How well do first-principles methods describe Ba2BiV3O11 (P21/c)?

Volume: calculated: DFT-r2SCAN 15.66 Å³/atom | experiment: 15.39 Å³/atom (diffraction)